Crystal; Symmetry; Case; Method; Remark; Result; observed
Mn2P (dimanganese phosphide); I4/mcm; -; MS-PBEl; -; volume 10.6 Å³ per atom; Mn2P (P-62m): volume = 12.26 Å³/atom (diffraction)
tungsten aluminum germanide W4AlGe; I422; on the lattice of Ta4AlGe; DFT-HSE06; -; density of states within about 0.2 eV of the Fermi level 0.583 states/eV per atom; -
intermetallic Pd2Mg3; P-3m1; -; RPA@r²SCAN; -; energy of formation -0.55 eV per atom; -
gold indium sulfide AuInS2; R-3m; +2% uniaxial strain along [0001]; ωB97X; -; calculated smallest direct gap 6.338 eV; -
intermetallic VCoGa2; P4/mmm; -; DFT-HSE06; -; "elastic constant C13 148.1 GPa; elastic constant C33 225.8 GPa; elastic constant C44 131.5 GPa; Poisson's ratio (Hill average) 0.282; longitudinal speed of sound in a polycrystal 6.089 km/s; transverse speed of sound in a polycrystal 3.353 km/s"; -
ordered Na1.5Li0.5SrSe2; Cm; -; DFT-r2SCAN; -; energy of formation -1.70 eV per atom; -
lithium strontium sulfide Li2SrS2; P-3m1; -; mBEEF; -; hole mass (harmonic mean over directions) 0.724 m_e; -
Cd2Hg4TeS3Se2; P1; -; Stillinger-Weber (force field); -; "shear modulus (Hill average) 24.14 GPa; Young's modulus (Hill average) 63.46 GPa; highest zone-centre vibration of the computed cell 346.7 cm⁻¹; energy of mixing from CdHg2S2Se and CdHg2Te2Se in the Cmc21 structure 7.794 meV/atom; Poisson's ratio (Hill average) 0.315; longitudinal speed of sound in a polycrystal 3.534 km/s"; -
rhodium zinc boride Rh2ZnB2; I4/mmm; -; r²SCAN-L; -; energy of formation -0.29 eV per atom; -
intermetallic Ti3Ru4Al; R-3m; -; DFT-PBEsol; -; "resistivity from phonons at 300 K (in the basal plane) 15.37 μΩ cm; resistivity from phonons at 300 K (along c) 14.11 μΩ cm; electron-phonon coupling constant λ 0.260; electrons' mean free path at 300 K 12.68 nm"; -
yttrium tantalum germanide YTa2Ge2; I4/mmm; -; WC; -; calculated band gap 0.00 eV; -
barium strontium sulfide BaSr2S3; Immm; -; DFT-r2SCAN; -; hole mass (harmonic mean over directions) 0.811 m_e; -
Ti3Se2S4; C2/m; -; DFT (LDA); -; energy of formation -1.37 eV per atom; -
GaAs (gallium arsenide); Cmc21; -; optB88-vdW; -; calculated band gap 0.00 eV; GaAs (F-43m): band gap = 1.43 eV (bulk)
intermetallic TiNbMoCu; F-43m; +0.5% biaxial strain in the (001) plane; DFT-HSE06; -; lowest optical phonon at the zone centre (negative if imaginary) 174.0 cm⁻¹; -
LaSbO4 (lanthanum orthoantimonate); I41/a; -; MS-B86bl; -; volume 14.7 Å³ per atom; -
hafnium aluminum silicide HfAlSi; P-62m; -; DFT-HSE06; doubtful: it includes the strain energy of another functional's geometry; energy of formation -0.48 eV per atom; -
Zn2GeTe4; I-4; -; DFT-r2SCAN; -; hole mass (harmonic mean over directions) 0.219 m_e; -
MoNAs; C2/m; -; PET-MAD-S 1.6 (machine-learned potential); -; bulk modulus 101 GPa; -
ordered In0.2Ga0.8P0.4Sb0.6; R3m; at 1 GPa; DFT-r2SCAN; -; "lattice constant a 4.190 Å; lattice constant c 51.35 Å; density 5.238 g/cm³; mean distance to the nearest neighbour 2.486 Å; shortest distance from In to its first shell of neighbours 2.560 Å; longest distance from In to its first shell of neighbours 2.818 Å"; -
intermetallic LaAuZn2Al; Imm2; -; DFT-PBEsol; -; energy of formation -0.52 eV per atom; -
copper zinc telluride CuZn3Te4; P-43m; +2% biaxial strain in the (110) plane, other dimensions held; DFT-r2SCAN; -; "density of states within about 0.2 eV of the Fermi level 0.540 states/eV per atom; energy relative to the unstrained cell 7.725 meV/atom; mean in-plane stress, positive in tension 2.120 GPa"; -
cesium gallium scandium oxide Cs2GaScO4; P2/m; -; vdW-DF3-opt1; -; mean electron mass 0.46 electron masses; -
barium niobium nickel arsenide BaNbNiAs2; I-4m2; -; DFT-HSE06; -; calculated band gap 0.00 eV; -